SCAN gives TiRu2Si [Fm-3m] a mean atomic volume of 13.1 Å³ per atom. r²SCAN gives Pd4Au5 [I4/mmm] a mean atomic volume of 16.3 Å³ per atom. PET-OMat-S (machine-learned potential) gives LaPtGeSi [P21/m] a mean atomic volume of 20.5 Å³ per atom. MACE-MPA-0 (machine-learned potential) predicts that V2WGe6 [C222] has a mean atomic volume of 14.8 Å³ per atom. PBEsol predicts that B2Si2Ge2AsP [P-4] has a mean atomic volume of 16.4 Å³ per atom. r²SCAN gives HfZr3Fe4Cu2 [P1] a mean atomic volume of 15.3 Å³ per atom. PBEsol gives UFeGa [P-62m] a mean atomic volume of 15.6 Å³ per atom. rVV10 gives ScSiSe3 [R-3] a mean atomic volume of 24.8 Å³ per atom. r2SCAN+D3(BJ) gives SbS2 [C2/m] a mean atomic volume of 23.9 Å³ per atom. r2SCAN+D3(BJ)-ATM gives Ti4C2SSe [P-6m2] a mean atomic volume of 12.8 Å³ per atom. PBEsol predicts that AgZnHgGaS2Se2 [Cm] has a mean atomic volume of 23.2 Å³ per atom. HSE06 predicts that NaLiPb2S3 [Cm] has a mean atomic volume of 26.3 Å³ per atom. HSE06 predicts that SrCu2Se2 [P-3m1] has a mean atomic volume of 21.4 Å³ per atom. PBEsol predicts that CuBSSe [I212121] has a mean atomic volume of 15.1 Å³ per atom. r²SCAN predicts that LaZnPO [P4/nmm] has a mean atomic volume of 18.1 Å³ per atom. HSE06+D3 gives LaHCl2 [Cmcm] a mean atomic volume of 23.1 Å³ per atom. PET-OMat-S (machine-learned potential) gives TiTa2Se4 [C2/m] a mean atomic volume of 19.8 Å³ per atom. PBEsol gives BaPdCuSi [R3m] a mean atomic volume of 21.8 Å³ per atom. PBEsol gives Cu2SnTe3 [Imm2] a mean atomic volume of 28.0 Å³ per atom. HSE06 predicts that LaAgMo2O8 [I-4] has a mean atomic volume of 14.1 Å³ per atom. HISS predicts that LaYBi [P4/nmm] has a mean atomic volume of 32.5 Å³ per atom. rev-vdW-DF2 gives stannous telluride [Pnma] a mean atomic volume of 32.1 Å³ per atom. Measurements on SnTe (Fm-3m) find a volume of 31.11 Å³/atom (diffraction). PET-OMat-S (machine-learned potential) predicts that Ru12AlGa2 [I4/m] has a mean atomic volume of 13.9 Å³ per atom. r²SCAN gives LaCuIrGe2 [I-4m2] a mean atomic volume of 18.6 Å³ per atom. HSE06 gives Cd3O2S [Cc] a mean atomic volume of 18.8 Å³ per atom. r²SCAN gives SrMgPtGa2 [Imm2] a mean atomic volume of 21.4 Å³ per atom. MS2 gives ordered Sn0.75Si0.25O2 [P3m1] a mean atomic volume of 25.4 Å³ per atom. SevenNet-0 (machine-learned potential) predicts that RbTiSe2 [C2/c] has a mean atomic volume of 34.1 Å³ per atom. r²SCAN predicts that VMo2 [I4/mmm] has a mean atomic volume of 14.8 Å³ per atom. r²SCAN gives BaAuGa2 [R-3m] a mean atomic volume of 25.5 Å³ per atom. rev-vdW-DF2 predicts that PbBi2Te3Se [Pm] has a mean atomic volume of 33.3 Å³ per atom. PBEsol predicts that CsRb3Ir2Cl2Br10 [Pmm2] has a mean atomic volume of 30.3 Å³ per atom.